Computed values

Q: What does PBE+D3 give for β-CdP<sub>2</sub>?
A: The ΔE<sub>f</sub> is -0.10 eV atom⁻¹.

Q: What does PBE+D3 give for Sr2PbO4-type SnCd<sub>2</sub>O<sub>4</sub>?
A: The ΔE<sub>f</sub> is -1.38 eV atom⁻¹.

Task: estimate the AM05 result for 3C-AlN.
Answer: ΔE<sub>f</sub> -1.33 eV atom⁻¹
When AlN (P63mc) is measured, the formation enthalpy is -318 kJ/mol (298 K, Kubaschewski thermochemical tables).

Q: What does r²SCAN give for Gd(NO3)(OH)2 (P21)?
A: The ΔE<sub>f</sub> is -1.60 eV atom⁻¹.